{"formula": "h-GaTe", "case": "Co(Te) defect, 1 in every 16 substituted", "xc": "r2SCAN+D3(BJ)", "net spin magnetic moment per cell [μB]": 1.042, "highest spin moment of any atom [μB]": 1.730}
{"formula": "orthorhombic BaCaZnTe3", "sg": "Cmcm", "case": "Vac(Zn) (q = 0) defect, 36-atom supercell, elemental reference states", "xc": "r2SCAN+rVV10", "remark": "doubtful: it includes the strain energy of another functional's geometry", "ΔEf [eV]": 2.57}
{"formula": "H2Cd2O3", "sg": "P-3m1", "xc": "SevenNet-l3i5+D3(BJ) (machine-learned potential)", "cell volume per atom [Å^3/atom]": 11.3}
{"formula": "W2Mo", "case": "(101)-oriented slab, slab thickness ca. 12 Å, Miller indices {310} in the underlying cubic lattice, V substitution at the outermost W positions", "xc": "DFT (r2SCAN)", "density of states within about 0.2 eV of the Fermi energy [states/eV per atom]": 0.665}
{"formula": "cubic VRu2Zn", "sg": "Fm-3m", "case": "(110) facet, d_slab = 8.4 Å", "xc": "hybrid DFT (HSE06)", "density of states within about 0.2 eV of the Fermi energy [states/eV per atom]": 0.432}
{"formula": "trigonal Cd2HgSeTe2", "sg": "P3m1", "xc": "PET-OMat-S (machine-learned potential)", "formation energy from the elements [eV atom⁻¹]": -0.38}
{"formula": "tetragonal Sc3ZnAl2", "sg": "P4/mmm", "case": "Li(Zn) defect, 1 in every 4 substituted", "xc": "DFT-PBEsol", "energy of substitution [eV]": 0.83}
{"formula": "trigonal Ca2MnI6", "sg": "P-31m", "case": "two-dimensional crystal, layer count 1", "xc": "hybrid DFT (HSE06)", "highest spin moment of any atom [μB]": 4.554}
{"formula": "Y2Cu4GaAl3", "sg": "P-4m2", "case": "Si substituting for Ga, 1 in 4", "xc": "BEEF-vdW", "density of states within about 0.4 eV of the Fermi energy [states/eV per atom]": 0.483}
{"formula": "tetragonal NiZrGeAs", "sg": "P4/nmm", "xc": "r2SCAN+rVV10", "cell volume per atom [Å^3/atom]": 15.9}
{"formula": "monoclinic GeSi11C2", "sg": "Cm", "xc": "mBEEF", "density of states within about 0.4 eV of the Fermi energy [states/eV per atom]": 0.033}
{"formula": "rhombohedral SiBiSe3", "sg": "R-3", "case": "In(Si) defect, 1 in every 6 substituted", "xc": "r2SCAN+rVV10", "remark": "doubtful", "net spin magnetic moment per cell [μB]": 0.125, "highest spin moment of any atom [μB]": 0.015}
{"formula": "monoclinic MgY2HfO6", "sg": "P21/c", "xc": "hybrid DFT (HSE06)", "calculated smallest direct gap [eV]": 6.762}
{"formula": "tetragonal Y2PdGa7", "sg": "P-4m2", "case": "Al(Ga) defect (site 2 of 5), 1 in every 28 substituted", "xc": "hybrid DFT (HSE06)", "density of states within about 0.4 eV of the Fermi energy [states/eV per atom]": 0.249}
{"formula": "YCu3Ga2", "sg": "P63/mmc", "case": "(10-10) surface, 7.1 Å film", "xc": "DFT (r2SCAN)", "surface energy γ [J m-2]": 1.61}
{"formula": "tetragonal Sc2HfIn", "sg": "P4/mmm", "case": "(110) facet, d_slab = 9.2 Å", "xc": "HSE03+SOC", "density of states within about 0.2 eV of the Fermi energy [states/eV per atom]": 0.821}
{"formula": "trigonal KGeVCl6", "sg": "P312", "case": "(11-20) facet, d_slab = 6.5 Å", "xc": "hybrid DFT (HSE06)", "remark": "doubtful: the result may have an error that comes from the set-up or the analysis", "highest spin moment of any atom [μB]": 1.783}
{"formula": "cubic LiMgN", "sg": "F-43m", "xc": "hybrid DFT (HSE06)", "calculated largest spacing between adjacent energy levels near the Fermi level [eV]": 3.534, "calculated HOMO-LUMO gap [eV]": 3.534, "experiment": "LiMgN (alloy, Fm-3m): band gap = 3.2 eV (photoacoustic spectroscopy)"}
{"formula": "monoclinic Fe2Nb2O7", "sg": "C2/m", "xc": "hybrid DFT (HSE06)", "remark": "doubtful: the run may have ended in a false, metastable or unconverged electronic or spin state", "calculated energy gap [eV]": 1.14}
{"formula": "La2NiTiO6", "sg": "R-3", "case": "(11-20) surface, 11.1 Å film", "xc": "r2SCAN+rVV10", "remark": "not the ground state", "valence band maximum below the vacuum level [eV]": 5.42}
{"formula": "trigonal TaSnS2Se2", "sg": "P-3m1", "case": "Vac(Se) (q = 0) defect, 24 atoms/cell", "xc": "r2SCAN+D3(BJ)", "average outward displacement of the defect's nearest neighbors [Å]": 0.398, "maximum host-atom displacement Δr_max [Å]": 0.448}
{"formula": "CsVO3", "sg": "Pbcm", "case": "(010) surface, 18.2 Å film", "xc": "HSEsol", "conduction band minimum below the vacuum level [eV]": 2.62}
{"formula": "monoclinic TaAu5", "sg": "C2/m", "case": "(100) facet, d_slab = 17.9 Å", "xc": "r2SCAN+SOC", "calculated energy gap [eV]": 0.00}
{"formula": "tetragonal Hg2GeSe4", "sg": "I-4", "case": "Li(Hg) defect (site 2 of 2), 1 in every 10 substituted", "xc": "DFT (r2SCAN)", "calculated largest spacing between adjacent energy levels near the Fermi level [eV]": 0.930, "calculated HOMO-LUMO gap [eV]": 0.000, "experiment": "undoped Hg2GeSe4 (I-4): band gap = 1.17 eV (powder, UV-vis diffuse reflectance)"}
{"formula": "VAu6Ag", "sg": "P4/mmm", "case": "neutral Au-on-V antisite, 32-atom cell", "xc": "hybrid DFT (HSE06)", "spin polarization near the Fermi level [%]": -2.13, "net spin magnetic moment per cell [μB]": 3.065}
{"formula": "In2AlP3", "sg": "Cm", "case": "(010) surface, 6.1 Å film", "xc": "hybrid DFT (HSE06)", "nearest-neighbor distance averaged over all atoms [Å]": 2.414, "vertical distance between the film's topmost and bottommost nuclei [Å]": 4.553, "shortest interatomic distance [Å]": 2.332}
{"formula": "monoclinic Nb4VC5", "sg": "C2/m", "xc": "hybrid DFT (HSE06)", "density of states within about 0.2 eV of the Fermi energy [states/eV per atom]": 0.301}
{"formula": "LaSc2NO2", "sg": "P-3m1", "case": "neutral N vacancy, 24-atom cell, from the pure elements", "xc": "DFT (LDA)", "remark": "doubtful: it includes the strain energy of another functional's geometry", "ΔEf [eV]": 4.95}
{"formula": "tetragonal Sc2TiZn3", "sg": "P4/mmm", "case": "(101) facet, d_slab = 12.3 Å", "xc": "DFT (r2SCAN)", "E_vac − EF [eV]": 3.66}
{"formula": "monoclinic AsP", "sg": "P2/m", "case": "two-dimensional crystal, layer count 1", "xc": "rMGGAC", "valence band maximum below the vacuum level [eV]": 6.14}
{"formula": "chalcopyrite CuAlS2", "sg": "I-42d", "case": "Pt substituting for Cu, 1 in 8", "xc": "CAM-B3LYP", "calculated largest spacing between adjacent energy levels near the Fermi level [eV]": 2.180, "calculated HOMO-LUMO gap [eV]": 0.000, "net spin magnetic moment per cell [μB]": 1, "highest spin moment of any atom [μB]": 0.554, "experiment": "undoped CuAlS2 (chalcopyrite, I-42d): band gap = 3.5 eV (direct)"}
{"formula": "La4AlInO", "sg": "I4mm", "xc": "hybrid DFT (HSE06)", "cell volume per atom [Å^3/atom]": 29.8}